First-principles data

K2Ag2ZrS4 (C2) by GGA-PBEsol => unit-cell parameter a 5.945 Å, unit-cell parameter b 12.98 Å, lattice parameter c 5.930 Å
AuAl (P-31m), Tl substituting for Al, 1 in 18 by GGA-PBEsol => D(E) averaged from about 0.4 eV below to about 0.4 eV above EF 0.218 states/eV per atom
RbLiSnBr6 (P312) by r²SCAN => heat of formation -1.39 eV per atom
SrV3O8 (C2/m), (100) face, 12.9 Å film by r²SCAN => largest local magnetic moment (spin contribution) 0.773 Bohr magnetons
HgZn2Te3 (Cc), (010) face, 19.8 Å film by GGA-PBEsol => calculated energy band gap 0.90 eV
Ca2Pd4SnGe3 (P-4m2), Si dopant on a Ge site (Si_Ge) (4-fold site), 1 in 12 by r²SCAN => D(E) averaged from about 0.4 eV below to about 0.4 eV above EF 0.456 states/eV per atom
ZnSiP2 (C2) by r²SCAN => mh* (harmonic average over directions) 0.291 m₀, polycrystalline shear modulus in the Voigt-Reuss-Hill approximation 58.89 GPa, VRH-averaged elastic modulus E 146.3 GPa, Poisson's ratio (Hill) 0.242, polycrystalline longitudinal sound velocity 7.115 km/s, transverse acoustic velocity vT in polycrystalline form 4.149 km/s; vs experimental value: ZnSiP2 (I-42d): hole mass = 0.4 m_e (300 K, Hall effect)
BaIr2BAs (I4mm), (100) surface, 9.9 Å film by r²SCAN => surface energy σ 1.25 J m⁻²
Zn5Se3Te2 (R3m), (11-20) face, 6.2 Å film by vdW-DF (remark: doubtful: it includes the strain energy of another functional's geometry) => surface energy σ 0.39 J m⁻²
Zr3Ti3N (P1) by r²SCAN => mass density 5.660 g cm⁻³, mean nearest-neighbor separation 2.150 Å, unit-cell parameter a 4.944 Å, unit-cell parameter b 5.234 Å, lattice parameter c 5.510 Å, nearest-neighbor distance averaged over Zr atoms 2.236 Å
LaZn3N3 (P6_3/mmc), neutral N monovacancy (V_N) (3-fold site), 42-atom cell by HSE => calculated largest energy gap near the Fermi level 0.770 eV, calculated electronic gap between occupied and empty levels 0.000 eV
barium disilicide (P6/mmm), (10-11) face, 11.6 Å film by DFT-LDA (remark: doubtful) => D(E) averaged from about 0.2 eV below to about 0.2 eV above EF 0.472 states/eV per atom
MnCo3Se4 (P-43m), Cu substituting for Mn, 1 in 4 by GGA-PBEsol => D(E) averaged from about 0.4 eV below to about 0.4 eV above EF 0.948 states/eV per atom
Fe4PtPd (F-43m), Au dopant on a Fe site (Au_Fe), 3.12% Au by GGA-PBEsol => unit-cell parameter a 6.690 Å, average distance from the dopant site to its 6 nearest neighbors 2.457 Å, change in average atomic volume 1.578 %
Ti2VN3 (P2_1/m), (010) face, 5.9 Å film by optB88-vdW => calculated energy band gap 0.00 eV
Zn4SSe3 (P-43m), neutral Zn interstitial (Zn_i), 32-atom cell, from the pure elements by DFT-LDA (remark: doubtful: it includes the strain energy of another functional's geometry) => formation enthalpy 3.13 eV
Mg5Sc4 (I4/mmm), neutral Mg monovacancy (V_Mg) (next to 8 Mg and 4 Sc), 27-atom cell by GGA-PBEsol (remark: doubtful: the average over energy may be far from the value at the Fermi level itself, and can even change the other way) => D(E) averaged from about 0.4 eV below to about 0.4 eV above EF 1.004 states/eV per atom
CaTi2O4 (Cmcm) by PBEsol+DMFT => highest long-lived on-site d-electron moment in the paramagnetic (PM) phase 0.217 Bohr magnetons, maximum equal-time d-shell moment 1.335 Bohr magnetons
V4W3Mn (P4/mmm), (110) face, 4.2 Å film by r²SCAN => mean nearest-neighbor separation 2.407 Å, separation of the film's two opposite outermost atomic planes 2.046 Å, smallest interatomic separation 2.234 Å
Li3Ca3Zn5Sn (Imm2) by GGA-PBEsol => mean nearest-neighbour (NN) distance of lithium for a coordination number of 14 3.189 Å
Tl2SeCl2Br4 (I4/m) by DSH => calculated largest energy gap near the Fermi level 3.042 eV, calculated electronic gap between occupied and empty levels 3.042 eV
Ba2LaNbO6 (C2/m) by GGA-PBEsol => atomic volume 15.8 Å³/atom; vs experimental value: volume = 15.61 Å³/atom (300 K, diffraction)
full-Heusler TiNi2Sn, (110) face, 6.4 Å film by HSE12s+SOC => D(E) averaged from about 0.2 eV below to about 0.2 eV above EF 0.569 states/eV per atom
Ni2Sn3, slab cut parallel to the (0001) plane, about 11 Å thick by DFT-LDA => D(E) averaged from about 0.2 eV below to about 0.2 eV above EF 0.629 states/eV per atom
Hf2Nb4CN5 (P3m1), neutral N vacancy (site 4 of 5), 48-atom cell by HSE => D(E) averaged from about 0.4 eV below to about 0.4 eV above EF 0.293 states/eV per atom
CdZn2S3 (R3m), Sb dopant on a Zn site (Sb_Zn) (site 1 of 2), 1 in 8 by GGA-PBEsol => substitution energy 3.34 eV
InAl3PAs3 (P3m1), Se dopant on a P site (Se_P) (next to 3 Al and 1 In), 1 in 6 by r²SCAN => unit-cell parameter a 4.065 Å, lattice parameter c 26.64 Å, average distance from the dopant site to its 4 nearest neighbors 2.636 Å, change in average atomic volume 1.103 %
Ag8SeTe3 (P1) by r²SCAN+D3(BJ)+SOC => calculated largest energy gap near the Fermi level 0.301 eV, calculated electronic gap between occupied and empty levels 0.301 eV
BaPd2Bi3 (R-3m), neutral Pd monovacancy (V_Pd) (next to 6 Bi), 24-atom cell by r²SCAN => mean radial shift ⟨Δr⟩ of the defect's first neighbours (negative if inward) 0.023 Å, largest displacement of a host atom 0.031 Å
chromium triiodide, Mn dopant on a Cr site (Mn_Cr) in a sheet, 1 in 8 by HISS => electron affinity χ 6.30 eV
Ge5Si4C (R3m), (11-20) face, 3.8 Å film by DFT-LDA (remark: doubtful: it includes the strain energy of another functional's geometry) => surface energy σ 0.84 J m⁻²
CuGaW2O8 (C2/c), P dopant on an O site (P_O) (next to 1 Cu and 2 W), 1 in 32 by r²SCAN => unit-cell parameter a 9.399 Å, unit-cell parameter b 11.44 Å, lattice parameter c 4.953 Å, average distance from the dopant site to its 3 nearest neighbors 2.261 Å, change in average atomic volume 3.456 %